Calculated properties

As measured, PbTiO3 (P4mm) has a volume of 12.63 Å³/atom (diffraction). cubic PTO was studied in r2SCAN, where its mean atomic volume equals 12.2 Å³/atom.
Within PET-OMat-S (machine-learned potential), orthorhombic TiTaWAl9 (space group #42) is found to have a mean atomic volume of 15.6 Å³/atom.
Within PBE, Pt2Ru2GeSi3 (space group Pm) is found to have a mean atomic volume of 14.8 Å³/atom.
Within r2SCAN, orthorhombic HfTiZr2O8 (space group #71) is found to have a mean atomic volume of 12.2 Å³/atom.